First-principles data

Formula; Space group; experimental value; Theory; Bulk modulus K [GPa]
orthorhombic HfSiO4; Cmmm, no. 65; -; DFT (PBEsol); 259
cubic Al; Fm-3m, no. 225; bulk modulus = 70 GPa (typical value); AM05; 87
TiMo; Pm-3m; -; SevenNet-l3i5 (machine-learned potential); 211
cubic TaC; -; bulk modulus = 344 GPa (room-temperature experiment of Brown et al. 1966); AM05; 347